Simulation summary

In2O6SnZn in R3 by HSE06 => theoretical smallest valence-to-conduction band separation at the same k-point 3.00 eV
BCa3O3P in P63/mmc by HSE06 => theoretical smallest valence-to-conduction band separation at the same k-point 3.30 eV
Bi3S6Sb in P21/m by HSE06 => theoretical smallest valence-to-conduction band separation at the same k-point 1.63 eV
zincblende boron phosphide by HSE06 => theoretical smallest valence-to-conduction band separation at the same k-point 4.35 eV, mass density 3.00 g/cm³, E_hull (compound itself excluded from the hull) -303 meV/atom [experiment: density 2.9 g/cm³ (sphalerite, low-temperature form); BP (F-43m): smallest direct gap 4.25 eV (film, photo- and electroreflectance)]
Cd2HgMgS4 in I-42m by HSE06 => theoretical smallest valence-to-conduction band separation at the same k-point 2.21 eV
CaO6RuSrY in P21 by HSE06 => theoretical smallest valence-to-conduction band separation at the same k-point 2.65 eV
C2S4O6F4 in P21/c by HSE06 => theoretical smallest valence-to-conduction band separation at the same k-point 4.60 eV
perovskite lanthanum lutetium oxide by r2SCAN => theoretical smallest valence-to-conduction band separation at the same k-point 4.65 eV [experiment: optical gap 5.6 eV (at an unstated temperature, on a single crystal)]
F2O9Pb2Ti4 in C2/m by HSE06 => theoretical smallest valence-to-conduction band separation at the same k-point 4.09 eV
double perovskite Ba2BiO6Y in Fm-3m by HSE06 => theoretical smallest valence-to-conduction band separation at the same k-point 3.86 eV
stannite copper manganese tin sulfide by r2SCAN+U => theoretical smallest valence-to-conduction band separation at the same k-point 1.00 eV [experiment: band gap 1.59 eV (stannite, direct)]
Cd2Si2Sb3P in C2 by HSE06 => theoretical smallest valence-to-conduction band separation at the same k-point 1.08 eV, mass density 5.08 g/cm³, E_hull (compound itself excluded from the hull) 77 meV/atom